When zinc-blende AlAs (110) (6.1 Å thin film) is calculated with rSCAN, the ionization potential is 5.64 eV. Experiment gives AlAs (F-43m) an ionisation energy of 6 eV.
When an isolated sheet of CdI₂ in R3̄m (number of layers: 3) is calculated with PBE+D3(BJ), the cleavage energy is 0.23 J/m².
We ran GGA-PBEsol on Ga substituting for Sn in a sheet of HfSnMoS6 (1 in 4) (remark: doubtful) and found that its work function is 5.41 eV.
When a neutral B interstitial in WMoN2 in P3m1 (32-atom cell, from the pure elements) is calculated with MACE-MPA-0 (machine-learned potential) (remark: doubtful), the defect formation energy is 3.79 eV.
We ran r²SCAN on ordered Ga₀.₅Al₀.₅P₀.₅As₀.₅ (112̄0) in P3m1 (7.9 Å thin film) and found that its ionization potential is 5.67 eV.
We ran GGA-PBEsol on a neutral gallium vacancy (site 1 of 3) in In₃Ga₃As₅Sb in P3m1 (supercell size: 36 atoms) (remark: doubtful) and found that its net spin moment of the cell is 0.953 μB.
We ran revTPSS on sulfur-site phosphorus in a sheet of WSSe (1/12 substitution) (remark: doubtful) and found that its electron affinity is 5.56 eV.
We ran PET-MAD-S 1.6 (machine-learned potential) on Zr₃CN₂ (101̄0) in P3̄m1 (5.6 Å thin film) and found that its surface energy is 2.85 J/m².
When a neutral germanium vacancy (site 6 of 6) in Ge₅Si in R3 (24-atom cell, Ge-rich growth conditions) is calculated with RPBE (remark: doubtful), the defect formation energy is 2.31 eV.
When an isolated sheet of ordered Zr₀.₅Ti₁.₅Te₂P is calculated with GGA-PBEsol, the work function is 5.01 eV.
When HfGeO4 in Cmmm is calculated with MACE-MPA-0+D3(BJ) (machine-learned potential), the volume is 11.0 Å³ per atom. In experiments on HfGeO4 (I41/a), the volume is 10.34 Å³/atom (diffraction).
When La₂LuScO₆ in R3 is calculated with r²SCAN, the mean electron mass is 0.72 electron masses.